| crystal | symmetry | functional | average volume per atom [A^3/atom] | measured |
|---|---|---|---|---|
| Li$_6$Nb$_5$WOF$_{35}$ | P1, no. 1 | optB86b-vdW | 12.3 | - |
| Sr$_8$Ca$_7$CuO$_{16}$ | Fmmm, no. 69 | r2SCAN0 | 15.3 | - |
| CsIn2GaTh3Te3 | C2/m | r2SCAN+rVV10 | 35.6 | - |
| MgZnBe2Te4 | P21 | r2SCAN+rVV10 | 26.3 | - |
| Ca$_2$Rh$_2$In | C2/c, no. 15 | r²SCAN | 22.2 | - |
| Ac6Sb5F3 | P2/c | r2SCAN+rVV10 | 31.4 | - |
| Gd$_3$SiO$_5$N | Cmc2$_1$, no. 36 | r²SCAN | 13.6 | - |
| B$_5$C$_2$N$_5$ | P$\bar{1}$, no. 2 | r²SCAN | 9.4 | - |
| ScWMo$_2$ | P4/nmm, no. 129 | GGA-PBEsol | 17.1 | - |
| MgTiN$_2$ | R$\bar{3}$m, no. 166 | r²SCAN | 9.8 | - |
| RbTl$_3$V$_2$O$_7$ | P$\bar{3}$m1, no. 164 | r²SCAN | 18.5 | - |
| LiY$_2$AgTe$_4$ | P2$_1$, no. 4 | r2SCAN+rVV10 | 29.5 | - |
| CuTe | P4/nmm | r2SCAN+rVV10 | 22.7 | CuTe (Pmmn): volume 21.37 Å³/atom (diffraction) |
| K2ZrO2(O2) | Pbcn | r²SCAN | 16.6 | - |
| CuGaSiTe$_4$ | I$\bar{4}$, no. 82 | HSE | 29.8 | - |
| C$_2$SF$_6$ | P$\bar{1}$, no. 2 | r2SCAN+rVV10 | 13.0 | - |
| BiMg$_2$VO$_6$ | Pnma, no. 62 | HSE | 13.3 | - |
| Bi$_2$CoO$_6$ | P4$_2$/mnm, no. 136 | r2SCAN+U | 12.7 | - |
| HfPt$_5$Be | P4/mmm, no. 123 | r²SCAN | 15.0 | - |
| Cs3Rb2AgP2 | P63/mmc | r²SCAN | 39.6 | - |
| PbHf(BO$_3$)$_2$ | R$\bar{3}$, no. 148 | r²SCAN | 12.3 | - |
| triclinic CuWO4 | P-1 | HSE | 11.4 | volume 11.02 Å³/atom (diffraction) |
| YZnAsO | R$\bar{3}$m, no. 166 | r²SCAN | 17.4 | - |
| KSm$_3$Cu$_8$Si$_6$As$_2$ | P4/mmm, no. 123 | r²SCAN | 17.2 | - |
| Mn3Fe7Ge6 | P-62m | r²SCAN | 13.3 | - |
| KSc$_4$Zr$_6$C$_9$F$_2$ | R$\bar{3}$m, no. 166 | r2SCAN+rVV10 | 13.3 | - |
| Mo4PdAuN2 | P-3m1 | r²SCAN | 13.0 | - |
| RbTbS2 | R-3m | r²SCAN | 27.6 | volume 27.48 Å³/atom (293 K, diffraction) |
| X1-Y$_2$SiO$_5$ | - | r²SCAN | 12.5 | Y2SiO5 (C2/c): volume 13.32 Å³/atom (diffraction) |
| ZnVO3 | P-1 | HSE | 10.8 | - |
| BaW$_{32}$Al$_4$Ge$_4$B$_{32}$ | Cmmm, no. 65 | r²SCAN | 11.5 | - |
| ordered Mg$_{0.75}$Zn$_{0.25}$S | P$\bar{4}$3m, no. 215 | r²SCAN | 21.9 | - |